Calculated properties

gamma-copper monobromide [No. 216], +0.8% uniaxial strain along [110] by BLYP (remark: without LO-TO splitting) => highest phonon wavenumber at q = 0 (without LO–TO splitting) 106 cm-1; vs observed: unstrained CuBr (F-43m): highest zone-centre phonon 138 cm⁻¹ (single crystal, 80 K, Raman)